DFT results

ordered In$_{0.75}$Al$_{0.25}$P [Amm2, No. 38] was studied in LDA, where its calculated lowest direct bandgap equals 1.084 eV. In the lab, In0.75Al0.25P (alloy, P63mc) shows a band gap of 2.05 eV (nanostructure, 300 K, cathodoluminescence).
Au$_4$ZnGe$_2$ [P4/mmm, No. 123] was studied in vdW-DF3-opt2 (remark: doubtful: it includes the strain energy of another functional's geometry), where its ΔH$_f$ equals 0.0 eV/atom.